First-principles data

orthorhombic germanium monoselenide, (100)-plane biaxial strain: +2%; rVV10 (remark: without LO-TO splitting); highest-frequency Γ mode without LO–TO splitting 213 cm-1; vs experimental value: unstrained GeSe (gamma, hexagonal layered, P63mc): highest zone-centre phonon 269 cm⁻¹ (Raman spectroscopy)
Ga4TeSe2S (Cm), (001)-plane biaxial strain: +1.2%; rev-vdW-DF2; electron effective mass 0.18 m0